Computed values

V5Ge (space group Cmmm) (P = 15 GPa) was studied in DFT (LDA), where its density of electronic states g(E) within roughly 0.2 eV on either side of the Fermi level equals 0.862 states/eV per atom.
RhCo4 (space group R-3m) was studied in DFT (r2SCAN), where its volume per atom equals 12 A^3/atom.
YSc2AlN4 (space group R-3m) was studied in DFT (PBEsol), where its elastic stiffness constant C44 equals 135.3 GPa, its Voigt-Reuss-Hill Poisson ratio ν_VRH equals 0.233, its longitudinal wave velocity of the polycrystalline aggregate equals 8.885 km s⁻¹, its S-wave velocity of the polycrystalline material equals 5.246 km s⁻¹ and its elastic Debye temperature θ_D equals 773.1 K.
BeAg2PbSe4 (space group I-4) (fixed BeAg2GeSe4 cell) was studied in hybrid DFT (HSE06), where its calculated energy gap equals 0.9 eV.
In4Bi3P (space group P-43m) was studied in DFT (LDA), where its volume per atom equals 33 A^3/atom.
Within hybrid DFT (HSE06), Ca3Al2As4 (space group C2/c) ((010) biaxial strain, ε = +1.2%) is found to have a softest optical mode frequency at q = 0 (negative if unstable) of 60.76 1/cm.
Within PET-MAD-S 1.6 (machine-learned potential), Ag2LuGaSe4 (space group I-4) is found to have a softest optical mode frequency at q = 0 (negative if unstable) of 21.67 1/cm.
Within DFT (r2SCAN), Ca2RhCuN (space group P4/mmm) is found to have a volume per atom of 19 A^3/atom.
Within rev-vdW-DF2, Ga3BP3Sb (space group Amm2) is found to have a volume per atom of 20 A^3/atom.
ErAuCu4 (space group F-43m) (+2.4% biaxial strain in the (001) plane, other dimensions held) was studied in rMS-RPBEl, where its magnetic moment per atom equals 0.5 Bohr magnetons per atom.
Within HISS, V2GeSn (space group Pmm2) is found to have a density of electronic states g(E) within roughly 0.2 eV on either side of the Fermi level of 0.421 states/eV per atom.
Cd2ZnSe2Te (space group Imm2) was studied in GW (G0W0 from PBEsol), where its calculated energy gap equals 1.1 eV.
Within DFT (r2SCAN), Ga4P2AsSb (space group P3m1) (-2% uniaxial deformation along [1-100]) is found to have a volume per atom of 23 A^3/atom.
Ti3Zn2Ga (space group Cmmm) was studied in SOGGA, where its volume per atom equals 15 A^3/atom.
Within PBEsol0, Lu3GaSiGe3O14 (space group C2/m) is found to have a calculated energy gap of 4.6 eV.
RbLiPtF6 (space group P312) was studied in DFT (r2SCAN) (remark: without LO-TO splitting), where its top zone-centre optical mode equals 592 1/cm.
Within SevenNet-0 (machine-learned potential), orthorhombic WO3 (space group Pbcn) (P = 9 GPa) is found to have a volume per atom of 12 A^3/atom. In experiments on WO3 (P21/c) at ambient pressure, the volume is 13.22 Å³/atom (diffraction).
CaYPd6Au4 (space group Immm) was studied in hybrid DFT (HSE06), where its density of electronic states g(E) within roughly 0.4 eV on either side of the Fermi level equals 0.333 states/eV per atom and its highest phonon frequency at q = 0 for the cell used in the calculation equals 254.2 1/cm.
Within rVV10, Y3N2 (space group R-3m) is found to have a density of electronic states g(E) within roughly 0.2 eV on either side of the Fermi level of 0.654 states/eV per atom.
Within DFT (r2SCAN), RbKSb2S4 (space group C2) (+1.6% biaxial strain in the (001) plane) is found to have a volume per atom of 32 A^3/atom.
Within r2SCANh, Cd2HgZnS4 (space group R3m) is found to have a calculated minimum direct band gap of 1.583 eV.
YAg2Ga2 (space group Fmmm) was studied in hybrid DFT (HSE06), where its volume per atom equals 20 A^3/atom.
Within vdW-DF3-opt1, Ti2MoRu (space group Fm-3m) is found to have a density of electronic states g(E) within roughly 0.2 eV on either side of the Fermi level of 0.957 states/eV per atom and an average Fermi velocity of 4.806 10⁵ m/s.
Within HSE12s, 1T-VTe2 (under +4.5% shear between [1-100] and [11-20]) is found to have a maximum site-projected spin moment of 1.978 Bohr magnetons.